Calculated properties

Crystal, Symmetry, Case, Theory, Volume per atom [Å³ per atom], lab value
Pb2ZrSnO6, "P4/mmm, No. 123", -, SevenNet-l3i5 (machine-learned potential), 14.5, -
ordered Rb0.5K0.5AgCl3, "P-1, No. 2", at 2 GPa, DFT (PBEsol), 24.7, -
NpOs2, "Fd-3m, No. 227", -, DFT (PBEsol), 17.2, volume 17.78 Å³/atom (diffraction)
B2 CuSc, -, -, DFT (LDA), 16.0, volume 17.26 Å³/atom (diffraction)
Cu2SiSe3, "Cm, No. 8", Cm order with 50% unlike pairs, PET-OMAD-S (machine-learned potential), 20.5, -
HfAl2F8, "C2/m, No. 12", +2% biaxial strain in the (010) plane, SevenNet-0 (machine-learned potential), 14.2, -
W5TiNi2, "P-4m2, No. 115", -, hybrid DFT (HSE06), 14.5, -
ThRhAs, "F-43m, No. 216", -, TM, 22.3, -
ordered In0.125Ga0.875Se0.625S0.375, "P3m1, No. 156", at 1.5 GPa, HSE06+D3, 23.2, -
KGaBr6, "P1, No. 1", -2% uniaxial strain along [001], DFT (PBEsol), 36.6, -
TiMoPtSi3, Amm2, -, PET-OMAD-S (machine-learned potential), 14.2, -
Nb3AlN2, P63/mmc, -1% biaxial strain in the (0001) plane, hybrid DFT (HSE06), 12.8, -
Ga7P3As4, "R3m, No. 160", -, MACE-MPA-0 (machine-learned potential), 22.4, -
KRuF2Cl2, "P4/mmm, No. 123", -, DFT (PBEsol), 20.4, -
ordered Ta1.5Nb1.5In, "I4mm, No. 107", -, DFT (r2SCAN), 18.8, -
Au5Al, "P4/mmm, No. 123", -, EAM (force field), 17.3, -